Simulation summary

Calculations on Ba2ZrNbO6 (barium zirconium niobium oxide) in P4/mmm with GGA-PBEsol yield a volume of 14.1 Å³/atom.
Calculations on WGeSi in Cmmm (+1.2% biaxial strain in the (001) plane) with SevenNet-l3i5 (machine-learned potential) yield a volume of 14.8 Å³/atom.
With GGA-PBE, we obtain for SnPb2SiGe4 in Amm2 a volume of 29.4 Å³/atom.
Calculations on PbSiGe2 in P-4m2 (-3% uniaxial strain along [110]) with SevenNet-0 (machine-learned potential) (remark: doubtful: it relaxed to a cell whose proportions differ from the given one's by over 8%) yield a volume of 27.4 Å³/atom.
With DFT-LDA, we obtain for CdMgS2 in P-6m2 a volume of 25.1 Å³/atom.
With DFT-LDA, we obtain for TiSnS4 (titanium tin sulfide) in P-3m1 a volume of 19.5 Å³/atom.
With GFN1-xTB (tight binding), we obtain for SnGeSi4N8 in Pm (+2.4% biaxial strain in the (001) plane) a volume of 12.3 Å³/atom.
With GGA-PBEsol, we obtain for Sr2NbSnO6 (strontium niobium tin oxide) in P4/mmm a volume of 13.4 Å³/atom.
With PET-OMat-S (machine-learned potential), we obtain for In3GaP4 in Amm2 a volume of 25.0 Å³/atom.
Calculations on the Ta-Al compound TaAl in P-6m2 with GGA-PBE yield a volume of 17.3 Å³/atom.
Calculations on InGaAlN3 in Cm (-1.5% biaxial strain in the (001) plane) with GGA-PBEsol yield a volume of 12.1 Å³/atom.
In experiments on Fe3Si (Fm-3m), the volume is 11.34 Å³/atom (diffraction). With GGA-PBEsol, we obtain for Fe3Si (iron silicide) in Pm-3n a volume of 11.0 Å³/atom.